Computed values

α-elemental gallium
functional: RPBE
remark: without LO-TO splitting
top zone-centre optical mode: 217 1/cm
lab value: highest zone-centre phonon = 246 cm⁻¹ (Raman scattering)

scandium indium sulfide ScInS3 (Cm)
functional: GGA-PBE
crystallographic density Dx: 3.778 g/cm^3
average nearest-neighbor distance: 2.537 Å
lattice parameter a: 13.68 Å
cell length b: 3.804 Å
cell parameter along the c axis: 9.017 Å
lattice angle β of the conventional cell: 106.4 degrees

cadmium cobalt oxide CdCoO2 (R-3m), under biaxial strain of +2.4% in the (0001) plane
functional: PET-OMat-S (machine-learned potential)
total energy per atom referenced to zero strain: 8.692 meV per atom
direction-averaged in-plane stress σip (positive for tension): 4.910 GPa

indium gallium aluminum nitride In2GaAlN4 (I-4)
functional: GGA-PBEsol
volume: 13 Å³ per atom

cubic silver metaniobate
functional: DFT-LDA
remark: without LO-TO splitting
top zone-centre optical mode: 548 1/cm

Ag2ZnTiO4 (P-3m1)
functional: MACE-MPA-0 (machine-learned potential)
formation enthalpy: -1.4 eV per atom

GaBNP (R3m), on the lattice of AlBNP
functional: HSE06@PBE
computed Eg: 1.8 eV

ZnAl2O4 spinel (Fd-3m)
functional: PBEsol+U
electron effective mass: 0.35 m_0

PtCu2 (Immm)
functional: PET-OMat-S (machine-learned potential)
formation enthalpy: -0.1 eV per atom

Al3AsP2 (P3m1)
functional: DFT-LDA
formation enthalpy: -0.6 eV per atom

intermetallic Au2In3Sn (R-3m), R-3m atomic arrangement with 25% mixed pairs
functional: r²SCAN
average DOS within approximately ±0.4 eV of the Fermi level: 0.327 states/eV per atom
E − E(R3m ordering): 4.433 meV per atom

rock-salt scandium(III) nitride, -3% biaxial strain in (001), no Poisson relaxation
functional: GGA-PBE
lowest Γ-point phonon frequency excluding acoustic modes (imaginary reported as negative): 269.5 1/cm

intermetallic LiNi3Cu3Sn (Amm2)
functional: SevenNet-0 (machine-learned potential)
volume: 12 Å³ per atom

AuAg9In2 (Cmmm), +2.4% biaxial strain in the (001) plane, other dimensions held
functional: GGA-PBE
remark: doubtful
total energy per atom referenced to zero strain: 10.93 meV per atom

Fe3CoPt3Ni5 (Pmm2)
functional: EAM (force field)
VRH shear modulus G: 55.31 GPa
VRH-averaged elastic modulus E: 151.1 GPa
ν (Hill average): 0.366
aggregate compressional wave velocity VP: 4.469 km s⁻¹
aggregate shear-wave velocity VS: 2.053 km s⁻¹
elastic Debye temperature θD: 303.8 K

intermetallic AgCu5Sn2 (Pm)
functional: revPBE
remark: doubtful: it includes the strain energy of another functional's geometry
formation enthalpy: 0.1 eV per atom

Cs2NaAlCl6 (Fm-3m), -3% biaxial strain in the (001) plane
functional: PBE0@PBE
computed lowest direct bandgap: 6.400 eV

Li9Sn4 (P63/mmc)
functional: MACE-MPA-0 (machine-learned potential)
remark: without LO-TO splitting
top zone-centre optical mode: 380 1/cm

europium titanium oxide Eu2TiO4 (I4/mmm)
functional: DFT-LDA
remark: doubtful
average DOS within approximately ±0.2 eV of the Fermi level: 0.689 states/eV per atom
spin polarization P close to the Fermi level: 76.90 %

WMoGe2Si2 (Amm2)
functional: WC
remark: doubtful
average DOS within approximately ±0.2 eV of the Fermi level: 0.159 states/eV per atom

Al2PBr (R3m)
functional: PBE+D3(BJ)
volume: 26 Å³ per atom

zirconium vanadium sulfide ZrVS4, 2D sheet
functional: r²SCAN
work function φ: 6.3 eV

strontium gold indium nitride Sr4AuInN2 (Amm2), +3.6% uniaxial deformation along [100]
functional: GGA-PBEsol
average DOS within approximately ±0.2 eV of the Fermi level: 0.252 states/eV per atom
total energy per atom referenced to zero strain: 7.619 meV per atom
stress along the uniaxial loading direction (positive for tension): 2.776 GPa

Al6N5P (Cm)
functional: PET-OMat-S (machine-learned potential)
VRH shear modulus G: 90.07 GPa
VRH-averaged elastic modulus E: 226.6 GPa
ν (Hill average): 0.258
empirically estimated Vickers hardness: 13.60 GPa
aggregate compressional wave velocity VP: 9.513 km s⁻¹
aggregate shear-wave velocity VS: 5.433 km s⁻¹

lithium nickel carbide Li2Ni3C2 (Pbam)
functional: GGA-PBE
lattice parameter a: 5.508 Å
cell length b: 8.503 Å
cell parameter along the c axis: 2.656 Å

intermetallic LiPt6Cd (P4/mmm)
functional: GGA-PBE
computed Eg: 0.0 eV

barium strontium vanadium oxide BaSrV2O6 (P-6m2), keeping the BaSrMn2O6 lattice
functional: GGA-PBE
computed Eg: 0.0 eV

tungsten dinitride (P-6m2), -1% uniaxial deformation along [1-100]
functional: GGA-PBEsol
lowest Γ-point phonon frequency excluding acoustic modes (imaginary reported as negative): 563.5 1/cm
one-third of the trace of the high-frequency dielectric tensor: 13.63
long-wavelength index of refraction (isotropic average): 3.692

MgNiO2 (R-3m), +1.2% biaxial strain in the (0001) plane
functional: GGA-PBEsol
remark: doubtful
harmonic mean of the directional hole effective masses: 3.944 m_0

Pd6GeBi (R-3m), under biaxial strain of -1.5% in the (0001) plane
functional: r²SCAN
average DOS within approximately ±0.2 eV of the Fermi level: 0.488 states/eV per atom
total energy per atom referenced to zero strain: 4.741 meV per atom
direction-averaged in-plane stress σip (positive for tension): -3.184 GPa

AgBiGe2P4 (I-4), under biaxial strain of +2% in the (001) plane
functional: GGA-PBE
out-of-plane strain ε⊥ for the (001) orientation: -3.488 %

WVS2Se2 (P3m1), under biaxial strain of -1.2% in the (0001) plane
functional: DFT-LDA
magnetic moment: 0.0 μ_B/atom